Computed values

crystal, symmetry, case, functional, remark, result, experiment
NaCl-type mercury sulfide, -, -, DFT (LDA), -, DOS within ~0.2 eV of EF 0.471 states/eV per atom; average Fermi velocity 5.888 10⁵ m/s, -
Ru, Fm-3m, -, DFT-r2SCAN, -, DOS within ~0.2 eV of EF 1.048 states/eV per atom; average Fermi velocity 7.062 10⁵ m/s, -
TaAl, P-6m2, -, PET-OMat-S (machine-learned potential), -, lowest zone-centre optic mode frequency (negative when imaginary) 211.0 cm-1, -
SnSb2Te4, -, sheet, DFT-r2SCAN, -, CBM depth below vacuum 4.2 eV, -
antimony sulfide (Sb2S3), -, "two-dimensional (2D) nanosheet, both in-plane lattice constants changed by +1.5%", DFT-PBE, -, valence band maximum below the vacuum level 5.4 eV, -
InSc2N3, Immm, -, HSEsol, -, calculated minimum direct band gap 2.805 eV, -
AlCu2Ni, F-43m, -, DFT-r2SCAN, -, DOS within ~0.2 eV of EF 0.386 states/eV per atom; average Fermi velocity 8.376 10⁵ m/s, -
Ni2Co2GeSi3, Pm, -, PET-OMat-S (machine-learned potential), without LO-TO splitting, ω_max(Γ) 404 cm-1, -
Sb2Al2P3As, Amm2, -, DFT-PBE, -, "crystal density 3.777 g/cc; mean nearest-neighbor separation 2.462 Å; lattice parameter along the a axis 4.083 Å; b 7.985 Å; c 12.55 Å; ⟨dNN⟩ (Sb site, 4-fold coordination) 2.765 Å", -
AlGa2As2Sb, P3m1, -, DFT (LDA), -, K0 66 GPa, -
A15 AuNb3, -, -, DFT-r2SCAN, -, calculated band gap Eg 0.0 eV, "band gap 0 eV (a metal, no gap)"
HfTiSi4, Amm2, -3% biaxial strain in the (001) plane, DFT-PBE, -, volume per atom 15 A^3/atom, -
tetratantalum hafnium pentacarbide (HfTa4C5), C2/m, "-2.4% [010] uniaxial strain, lateral dimensions fixed", DFT-PBE, -, DOS within ~0.2 eV of EF 0.266 states/eV per atom, -
ZrSSe, -, "two-dimensional (2D) nanosheet, cell parameters taken from PtSSe", HSE06@PBE, -, calculated band gap Eg 1.2 eV, -
CdRbClI2, P4/mmm, at 4 GPa, DFT-HSE06, -, calculated band gap Eg 1.3 eV, -
Si, C2/m, +1.2% uniaxial strain along [100], PET-MAD-S 1.6 (machine-learned potential), without LO-TO splitting, ω_max(Γ) 532 cm-1, "unstrained Si (diamond cubic, Fd-3m): highest zone-centre phonon 520 cm⁻¹ (single crystal, micro-Raman)"
Pt5CoFe4, P4/mmm, "-2.25% [100] uniaxial strain, lateral dimensions fixed", PET-OMat-S (machine-learned potential), -, strain energy Es 12.31 meV/atom; longitudinal stress in uniaxial tension (+) or compression (−) -14.19 GPa, -
Sn4Ge3C, P-43m, at 1.5 GPa, DFT-PBE, -, volume per atom 25 A^3/atom, -
AlB2-type vanadium diboride, P6/mmm, -, optB88-vdW, -, DOS within ~0.2 eV of EF 0.414 states/eV per atom; average Fermi velocity 4.784 10⁵ m/s, -
Hf4C3N, R-3m, +1% biaxial strain parallel to (0001), revPBE, -, DOS within ~0.2 eV of EF 0.146 states/eV per atom, -
TiZrMg2O6, I4/m, -, DFT-PBEsol, -, formation energy per atom -2.8 eV per atom, -
Fe3NiBi8O16, C2, -, PBE+U, -, maximum atom-resolved spin moment 3.730 μ_B, -
ReWV2Zr2, C2/m, -, DFT-PBEsol, -, DOS within ~0.2 eV of EF 0.803 states/eV per atom; modulus of rigidity (Hill average) 65.01 GPa; aggregate Young's modulus Y (VRH) 176.2 GPa, -
A15 V3Sn, Pm-3n, -, DFT-r2SCAN, -, "crystal density 7.482 g/cc; mean nearest-neighbor separation 2.543 Å; lattice parameter along the a axis 4.940 Å; ⟨dNN⟩ (Sn site, 12-fold coordination) 2.761 Å", a = 4.98 Å (diffraction)